DFT results

- trigonal BeCdZnSe3(11-20) surface [P3m1, trigonal], 5.9 Å thick: r2SCAN ionisation energy 6.1 eV
- 2H-WTe2 [P63/mmc], sheet, 1 layer: r²SCAN+rVV10 ionisation energy 4.9 eV
- orthorhombic InGa2As3(010) surface [Cmc21, orthorhombic], 10.6 Å thick: HSE06@PBE ionisation energy 5.2 eV
- alpha-germanium selenide, free-standing 2D crystal, layer count 2: LDA ionisation energy 4.8 eV [experiment: GeSe (orthorhombic (GeS-type, Pnma)): ionisation energy 5.47 eV (photoemission)]
- carbon (C), substitutional O in a sheet, 1 of 32 replaced: PBEsol ionisation energy 4.0 eV
- trigonal InGaPAs(11-20) surface [P3m1, trigonal], 8.3 Å thick: PBE+D3 ionisation energy 5.3 eV
- rhombohedral PbCdTe2(11-20) surface [R-3m, rhombohedral], 4.4 Å thick: PBEsol ionisation energy 4.9 eV
- monoclinic SnBeS2 [Cm, monoclinic], free-standing 2D crystal, 1L: HSE06@PBE (remark: doubtful) ionisation energy 6.3 eV